| Formula | Space group | System | Method | Bulk modulus B0 [GPa] | expt. |
|---|---|---|---|---|---|
| C2SiTi | R3m | +1% uniaxial strain along [1-100] | DFT-PBEsol | 186 | - |
| strontium zinc nitride (Sr2ZnN2) | I4/mmm | - | DFT-PBEsol | 73 | - |
| wurtzite cadmium sulfide | - | at 6 GPa | DFT-PBEsol | 88 | CdS (hexagonal, P63mc) at ambient pressure: bulk modulus = 59 GPa (293 K, polycrystal average from single-crystal data) |
| antifluorite lithium sulfide | Fm-3m | - | DFT-PBEsol | 43 | bulk modulus = 52 GPa |
| hafnium titanium aluminum carbide (HfTi3Al2C2) | P3m1 | - | PET-OMat-S (machine-learned potential) | 133 | - |
| delafossite CuAlO2 | R-3m | - | BLYP | 141 | bulk modulus = 200 GPa (high-pressure X-ray diffraction) |
| Hf4C3N | Pm-3m | - | PET-OMAD-S (machine-learned potential) | 240 | - |
| platinum indium phosphide (Pt5InP) | P4/mmm | - | PET-OMAD-S (machine-learned potential) | 219 | - |
| ZrCu2Zn intermetallic | Fm-3m | - | PET-OMAD-S (machine-learned potential) | 127 | - |
| palladium magnesium fluoride (PdMgF6) | R-3 | - | DFT-PBEsol | 35 | - |
| YAg2Sn intermetallic | Fm-3m | - | DFT-PBEsol | 86 | - |
| hcp magnesium | P63/mmc | - | DFT-PBEsol | 38 | bulk modulus = 35.6 GPa (experimental value quoted from the AIP Handbook) |
| lanthanum aluminum arsenide (LaAl2As2) | P-3m1 | - | PET-OMat-S (machine-learned potential) | 63 | - |
| O3-NaO2Sc | - | - | DFT-PBEsol | 111 | - |
| wurtzite AlN | P63mc | -2.25% uniaxial strain along [11-20] | DFT-PBEsol | 212 | unstrained AlN (P63mc): bulk modulus = 201 GPa (ceramic, hot pressed, 1% porosity) |
| RuRhAl2 intermetallic | P4/mmm | 1 + 1 superlattice | PET-OMAD-S (machine-learned potential) | 197 | - |